Computed values

orthorhombic Fe3O5 [Amm2, No. 38] (applied [010]–[100] shear of +3%) was studied in DFT-PBE, where its spin polarization P close to the Fermi level equals -37.20 %, its max. atomic spin moment m_s equals 3.461 Bohr magnetons, its E_strained − E_unstrained equals 1.955 meV atom⁻¹ and its shear stress equals 1.917 GPa.
tetragonal CePd2Ga2 [P4/nmm, No. 129] was studied in DFT (r2SCAN), where its spin polarization P close to the Fermi level equals 54.49 % and its max. atomic spin moment m_s equals 0.696 Bohr magnetons.
tetragonal Fe5Co3Ni2 [P4/mmm, No. 123] was studied in DFT (LDA), where its spin polarization P close to the Fermi level equals -64.59 % and its max. atomic spin moment m_s equals 2.563 Bohr magnetons.
tetragonal NbVN2 [P4/mmm, No. 123] was studied in DFT (r2SCAN) (remark: doubtful), where its spin polarization P close to the Fermi level equals 25.74 % and its max. atomic spin moment m_s equals 1.649 Bohr magnetons.
Within PBE+D3(BJ), trigonal VSnSe4 [P-3m1, No. 164] (under biaxial strain of -3.6% in the (0001) plane, other dimensions fixed) is found to have a spin polarization P close to the Fermi level of 46.27 %, a max. atomic spin moment m_s of 1.135 Bohr magnetons, an E_strained − E_unstrained of 27.58 meV atom⁻¹ and a half-trace of the in-plane stress tensor (compression negative) of -5.817 GPa.
tetragonal CaBeTiPb2 [P4/nmm, No. 129] was studied in DFT-PBE, where its spin polarization P close to the Fermi level equals -15.32 % and its max. atomic spin moment m_s equals 1.001 Bohr magnetons.
tetragonal SrBeTiPb2 [P4/nmm, No. 129] (under biaxial strain of -0.75% in the (001) plane) was studied in DFT-PBE, where its spin polarization P close to the Fermi level equals -10.86 % and its E_strained − E_unstrained equals -0.058 meV atom⁻¹.
Within DFT (LDA), orthorhombic MnFePtNi [Cmmm, No. 65] (under 1.5 GPa) is found to have a spin polarization P close to the Fermi level of -3.52 % and a max. atomic spin moment m_s of 2.360 Bohr magnetons.
Within DFT-PBEsol, trigonal Co3V4Sn4 [P3m1, No. 156] (at the lattice parameters of Co3Ni4Sn4) (remark: doubtful: the run may have ended in a false, metastable or unconverged electronic or spin state) is found to have a spin polarization P close to the Fermi level of -6.90 % and a max. atomic spin moment m_s of 0.614 Bohr magnetons.
tetragonal SrVO2Se [P4/mmm, No. 123] (at the lattice parameters of SrNbO2Se) was studied in revPBE (remark: doubtful), where its spin polarization P close to the Fermi level equals 99.96 % and its max. atomic spin moment m_s equals 1.332 Bohr magnetons.
Within DFT-PBE, tetragonal Sr2ZrIrO6 [P4/mmm, No. 123] is found to have a spin polarization P close to the Fermi level of -9.94 %.
Within DFT-PBE, HfVN2 [P4/mmm] (remark: doubtful) is found to have a spin polarization P close to the Fermi level of 43.80 % and a max. atomic spin moment m_s of 1.105 Bohr magnetons.
rhombohedral BiFeO3 [R3m, No. 160] (under 2.5 GPa) was studied in DFT-PBEsol, where its spin polarization P close to the Fermi level equals -64.55 %.
Within DFT-PBEsol, Co2Pd2Mn [R3m] (+2.4% biaxial strain in the (0001) plane) is found to have a spin polarization P close to the Fermi level of -39.63 % and a half-trace of the in-plane stress tensor (compression negative) of 7.181 GPa.
Within DFT-PBE, cubic Mn6AlGaC2 [Fm-3m, No. 225] (uniaxially strained by +1.6% along [111]) is found to have a spin polarization P close to the Fermi level of -38.92 %, a max. atomic spin moment m_s of 1.361 Bohr magnetons, an E_strained − E_unstrained of 2.224 meV atom⁻¹ and a stress along the uniaxial loading direction (positive for tension) of 4.048 GPa.
tetragonal SrCaCr2Bi4 [P4mm, No. 99] was studied in DFT (LDA) (remark: not the ground state), where its spin polarization P close to the Fermi level equals -21.08 % and its max. atomic spin moment m_s equals 2.527 Bohr magnetons.
Within vdW-DF, CaCu5-type LaNi5 (remark: doubtful: the smearing may have much effect on the result) is found to have a spin polarization P close to the Fermi level of -23.06 % and a max. atomic spin moment m_s of 0.247 Bohr magnetons.
Within DFT-PBEsol, hexagonal La2MoN2O2 [P-6m2, No. 187] (remark: doubtful) is found to have a spin polarization P close to the Fermi level of -18.90 % and a max. atomic spin moment m_s of 0.803 Bohr magnetons.
Within DFT-PBE, Sr2HfRuO6 [P4/mmm] (-2.4% biaxial strain in the (100) plane) is found to have a spin polarization P close to the Fermi level of -8.25 % and a half-trace of the in-plane stress tensor (compression negative) of -6.599 GPa.
Within DFT-PBE, ferrite (Fe) (under biaxial strain of +3% in the (001) plane) (remark: doubtful) is found to have a spin polarization P close to the Fermi level of 24.51 % and a half-trace of the in-plane stress tensor (compression negative) of 6.182 GPa.
Within DFT (r2SCAN), an isolated sheet of VPBr (biaxial in-plane strain ε = -1%) (remark: doubtful) is found to have a spin polarization P close to the Fermi level of -42.33 %.
CeAlSn [I41md] (-2.4% biaxial strain in the (001) plane) was studied in DFT-PBEsol, where its spin polarization P close to the Fermi level equals 79.51 %, its max. atomic spin moment m_s equals 0.729 Bohr magnetons, its E_strained − E_unstrained equals 9.839 meV atom⁻¹ and its half-trace of the in-plane stress tensor (compression negative) equals -2.774 GPa.
Within DFT-PBEsol, tetragonal MnNi2Si [P4/mmm, No. 123] is found to have a spin polarization P close to the Fermi level of -31.05 %, a max. atomic spin moment m_s of 3.439 Bohr magnetons and a total energy with respect to the Fm-3m-ordered phase of 108.8 meV atom⁻¹.
Within DFT (LDA), monoclinic Cr3SnO8 [C2/m, No. 12] (under biaxial strain of +0.75% in the (001) plane) (remark: doubtful: the average over energy may be far from the value at the Fermi level itself, and can even change the other way) is found to have a spin polarization P close to the Fermi level of 87.22 %.
orthorhombic Ba2TiRuO6 [Amm2, No. 38] (under biaxial strain of +1.5% in the (001) plane) was studied in DFT-PBE, where its spin polarization P close to the Fermi level equals 19.35 %, its E_strained − E_unstrained equals 5.403 meV atom⁻¹ and its half-trace of the in-plane stress tensor (compression negative) equals 4.429 GPa.
Within DFT-PBE, L12 MnPt3 [Pm-3m, No. 221] is found to have a spin polarization P close to the Fermi level of 23.30 % and a max. atomic spin moment m_s of 3.712 Bohr magnetons. In the lab, MnPt3 (Pm-3m) shows an ordered moment of 3.6 μB (for Mn, 77 K, neutron diffraction with magnetization).
IrRh2Co9 [P-62m] was studied in DFT (r2SCAN), where its spin polarization P close to the Fermi level equals -57.62 % and its max. atomic spin moment m_s equals 1.973 Bohr magnetons.
cubic Nd2V2O7 [Fd-3m, No. 227] (under biaxial strain of -3% in the (001) plane) was studied in DFT-PBEsol, where its spin polarization P close to the Fermi level equals 98.67 %, its max. atomic spin moment m_s equals 2.850 Bohr magnetons and its half-trace of the in-plane stress tensor (compression negative) equals -10.38 GPa.
rhombohedral LaFeO3 was studied in RPBE (remark: doubtful), where its spin polarization P close to the Fermi level equals -56.37 %.
Within DFT-PBE, cubic LiPbTiH6 [F-43m, No. 216] (under biaxial strain of +1% in the (001) plane) (remark: doubtful) is found to have a spin polarization P close to the Fermi level of 58.50 %.
tetragonal Sr2TiRuO6 [I4/m, No. 87] (under biaxial strain of -0.8% in the (001) plane) was studied in DFT-PBEsol (remark: doubtful), where its spin polarization P close to the Fermi level equals -51.26 %.
Within DFT-PBE, tetragonal MnGaGe [P4/nmm, No. 129] (under biaxial strain of +1% in the (100) plane) (remark: doubtful) is found to have a spin polarization P close to the Fermi level of -3.31 %.